With HSE03, we obtain for the (110) Rh$_{8}$Ni surface in I4/mmm, No. 139 (22.5 Å film) a theoretical band gap of 0.0 eV.

With hybrid DFT (HSE06), we obtain for the (11$\bar{2}$0) AuBi$_{2}$Sb surface in R$\bar{3}$m, No. 166 (10.7 Å film) a theoretical band gap of 0.0 eV.

With SOGGA, we obtain for Ca$_{3}$Au$_{4}$Ge$_{2}$ in C2/m, No. 12 a theoretical band gap of 0.0 eV.

With AM05, we obtain for ordered SrSi$_{0.75}$Ge$_{0.25}$F in Pm, No. 6 a theoretical band gap of 0.4 eV.

With r2SCAN+rVV10, we obtain for Pb$_{2}$CdTe$_{3}$ in Immm, No. 71 a theoretical band gap of 0.0 eV.

With hybrid DFT (HSE06), we obtain for ordered Cs$_{2}$PbCl$_{2}$I$_{1.5}$Br$_{0.5}$ in Amm2, No. 38 a theoretical band gap of 3.3 eV.

With DFT-LDA, we obtain for BiSbSe$_{2}$Cl$_{2}$ in Pm, No. 6 a theoretical band gap of 0.7 eV.

Calculations on a sheet of SnS in Cmc21 (2 layers) with DFT-LDA yield a theoretical band gap of 1.3 eV. Experimentally, SnS (orthorhombic monolayer, Pnma) has an optical gap of 1.4 eV (monolayer, UV-visible absorption).

With DFT (r2SCAN), we obtain for the (10-10) surface of TiCu2 in P6/mmm (7.3 Å film) a theoretical band gap of 0.0 eV.

With HISS+SOC, we obtain for the (100) Ag$_{2}$Sn surface in I4/mmm, No. 139 (9.1 Å film) a theoretical band gap of 0.0 eV.

With hybrid DFT (HSE06), we obtain for HfTaRu2 in Fm-3m a theoretical band gap of 0.0 eV.

With PBEsol+DMFT, we obtain for PdNi2AuIn6 in Pm a theoretical band gap of 0.0 eV.

With HISS, we obtain for the (11$\bar{2}$0) Zr$_{4}$CN$_{3}$ surface in P$\bar{3}$m1, No. 164 (4.8 Å film) a theoretical band gap of 0.0 eV.

Calculations on the (110) BaAg$_{2}$SiSe$_{2}$Te$_{2}$ surface in Fmm2, No. 42 (10.9 Å film) with DFT (r2SCAN) yield a theoretical band gap of 1.4 eV.

Calculations on CsKTeCl$_{4}$I$_{2}$ in I$\bar{4}$m2, No. 119 with RS-DDH yield a theoretical band gap of 3.3 eV.

With r2SCAN+rVV10, we obtain for Zr$_{4}$C$_{2}$O in C2/m, No. 12 a theoretical band gap of 0.0 eV.